Calculated properties

HISS predicts that the AlNbC2 (10-10) surface [#166] (9.0 Å film) (remark: doubtful: it includes the strain energy of another functional's geometry) has a surface formation energy of 3.46 J/m².

HSE06+D3 gives a freestanding sheet of diindium pentatelluride (In2Te5) [#12] (2 layers) a calculated direct band gap of 1.901 eV.

N12 predicts that ZnHg2SSe2 [#36] has a V/N of 25.6 Å3/atom.

PET-OMAD-S+D3(BJ) (machine-learned potential) predicts that SnSbSe3 [#148] has a bulk modulus B_0 of 39 GPa.

rev-vdW-DF2 predicts that a (10-10) film of CrPdP (about 11 Å thick) has a work function φ of 4.53 eV.

DFT-PBEsol predicts that the BeHgZn2S4 (11-20) surface [#160] (5.6 Å film) has a calculated energy band gap of 2.08 eV.

DFT-r2SCAN predicts that Y2SiSe [#141] has a V/N of 24.7 Å3/atom.

DFT-r2SCAN predicts that monoclinic potassium lutetium tungstate has a length of lattice vector a of 10.63 Å, a lattice constant b of 10.24 Å and a lattice parameter c of 7.489 Å. Measurements on it find a = 10.576, b = 10.214, c = 7.487 Å (single crystal, single-crystal X-ray diffraction, on the paper's own axes).